First-principles data

1. tetragonal Ge5SiN8 (I-4, No. 82): GGA-PBE volume 11.4 Å³ per atom
2. rock-salt lutetium monosulfide, -3% biaxial strain in the (110) plane: PET-OMat-S (machine-learned potential) volume 18.9 Å³ per atom [observed: unstrained LuS (Fm-3m): volume = 18.85 Å³/atom (diffraction)]
3. hexagonal InGaN2 (P-6m2, No. 187): DFT-LDA volume 13.0 Å³ per atom
4. rhombohedral Eu2SeTe (R-3m, No. 166), -0.8% biaxial strain in the (0001) plane: SevenNet-l3i5 (machine-learned potential) volume 32.1 Å³ per atom
5. BiSb (R3m): PET-OMAD-S (machine-learned potential) volume 32.3 Å³ per atom
6. AgBi2 (R-3m): r²SCAN+rVV10 volume 26.6 Å³ per atom
7. orthorhombic WMoN2 (Pmm2, No. 25), -0.75% uniaxial strain along [010]: GGA-PBEsol volume 10.0 Å³ per atom
8. trigonal MgCd2Te3 (P3m1, No. 156): PBE+D3 volume 34.0 Å³ per atom
9. orthorhombic barium titanate, +2% biaxial strain in the (001) plane: MACE-MPA-0 (machine-learned potential) volume 13.9 Å³ per atom [observed: unstrained BaTiO3 (Amm2): volume = 12.87 Å³/atom (diffraction)]
10. monoclinic Ge8Se3Te5 (Cm, No. 8), -1.5% biaxial strain in the (001) plane: PET-OMAD-S (machine-learned potential) volume 24.2 Å³ per atom
11. trigonal In3GaTeSe3 (P3m1, No. 156), -3.6% uniaxial strain along [1-100]: PET-OMat-S+D3(BJ) (machine-learned potential) volume 28.9 Å³ per atom
12. tetragonal MgZnO2 (P-4m2, No. 115), +2.4% biaxial strain in the (001) plane: GGA-PBE volume 12.4 Å³ per atom